compound  space group  system  experiment  method  remark  result
NaScS2O8  P-3m1, no. 164  -  -  PBEsol  without LO-TO splitting  top zone-centre optical mode 1248 cm⁻¹
ordered NbAs0.5P0.5  Pc, no. 7  sheared by +1.8% between the [100] and [010] axes  -  r2SCAN+D3(BJ)  -  strain-induced change in total energy 1.505 meV atom⁻¹; shear stress component 1.637 GPa
ZnAlBiTe  R3m, no. 160  -  -  PBEsol  -  elastic stiffness c33 88.13 GPa; elastic stiffness c44 20.44 GPa; isotropic Poisson ratio (VRH) 0.282; polycrystalline longitudinal elastic wave velocity vl 3.588 km s⁻¹; aggregate shear-wave velocity VS 1.978 km s⁻¹; θD from the mean sound velocity 211.2 K
HfZr2WN4  Pmm2, no. 25  -  -  r²SCAN  -  calculated energy gap 0.00 eV
davemaoite (CaSiO3)  Pm-3m, no. 221  +4.5% biaxial strain parallel to (110)  -  CHGNet 0.3.0+D3(BJ) (machine-learned potential)  -  strain-induced change in total energy 50.30 meV atom⁻¹; half-trace of the in-plane stress tensor (compression negative) 18.73 GPa
HfTiMoCo  P4mm, no. 99  lattice parameters set to HfTiMoPt values  -  r²SCAN  without LO-TO splitting  top zone-centre optical mode 257 cm⁻¹
NbW  Fd-3m  -  -  r²SCAN  -  enthalpy of formation -0.06 eV/atom
Mg2CdO3  Pmmm, no. 47  -  -  r²SCAN  -  D_calc 5.350 g/cm^3; mean nearest-neighbor separation 2.163 Å; a-axis lattice constant 3.098 Å; b-axis length 4.442 Å; lattice parameter c 9.429 Å; average of the 6 shortest interatomic distances from the Cd site 2.261 Å
K2CdHgSb2  P-6m2, no. 187  -  -  PET-MAD-S 1.6 (machine-learned potential)  without LO-TO splitting  top zone-centre optical mode 164 cm⁻¹
K3Ca2F7  I4/mmm, no. 139  -  -  r²SCAN  doubtful  hole effective mass mh* harmonically averaged over directions 6.261 m0
In2Al4P3Bi3  P3m1, no. 156  lattice parameters set to In2Al4P3Sb3 values  -  HISS+SOC  doubtful: so small a gap may close between the k-points  calculated energy gap 0.03 eV
Ti2Mg  Cmcm, no. 63  -  -  r2SCAN+SOC  -  calculated energy gap 0.00 eV
Sc3RuCu2  P4/mmm, no. 123  -  -  PBEsol  -  enthalpy of formation -0.40 eV/atom
HfSSe  P3m1, no. 156  -1% biaxial strain parallel to (0001)  -  r2SCAN+D3(BJ)  -  strain-induced change in total energy 2.455 meV atom⁻¹; half-trace of the in-plane stress tensor (compression negative) -1.685 GPa
TiIrAgCu  F-43m, no. 216  lattice parameters set to TiIrPdCu values  -  HSE12s  -  density of states N(E) averaged over approximately EF ± 0.2 eV 0.505 states/eV per atom; average band velocity magnitude at EF 5.239 10⁵ m/s
ZnAl2Se4  P-42m, no. 111  -  ZnAl2Se4 (I-4): band gap 3.52 eV (13 K, optical energy gap)  DD-RSH-CAM  -  calculated energy gap 3.41 eV
InAl3As2Sb2  Pm, no. 6  -  -  r²SCAN  -  enthalpy of formation -0.38 eV/atom
CuPt-ordered Ga0.5Al0.5As  -  -  -  HSE06  doubtful: it includes the strain energy of another functional's geometry  enthalpy of formation -0.55 eV/atom
K2PtS2  Cmc21, no. 36  at 3 gigapascals  -  r²SCAN  -  a-axis lattice constant 3.586 Å; b-axis length 11.26 Å; lattice parameter c 11.51 Å; D_calc 4.822 g/cm^3; mean nearest-neighbor separation 2.649 Å; distance from potassium to the closest atom in its first coordination shell 3.025 Å
Pd2AuZn3  P4/mmm  -  -  PBEsol  -  V/N 14.3 Å3/atom
Mg2Y2LuIn  P-3m1, no. 164  -  -  r²SCAN  -  calculated energy gap 0.00 eV
YTiPtPd  F-43m, no. 216  -  -  r²SCAN  -  density of states N(E) averaged over approximately EF ± 0.2 eV 1.072 states/eV per atom; average band velocity magnitude at EF 3.287 10⁵ m/s
Mg4GeS2O3  Cm  -  -  r²SCAN  -  D_calc 3.082 g/cm^3; mean nearest-neighbor separation 2.046 Å; a-axis lattice constant 11.52 Å; b-axis length 4.805 Å; lattice parameter c 6.699 Å; conventional unit cell angle β 125.0 °
In2Al4P3Sb3  P3m1  -  -  MACE-MPA-0 (machine-learned potential)  -  V/N 26.6 Å3/atom